β-LaS₂ was studied in MACE-MPA-0 (machine-learned potential), where its mean atomic volume equals 23.2 Å3/atom. Experiment gives it a volume of 22.93 Å³/atom (diffraction).

Within r2SCAN, Ga₂InSc₆Al₃N₁₂ (space group P-1) is found to have a mean atomic volume of 10.4 Å3/atom.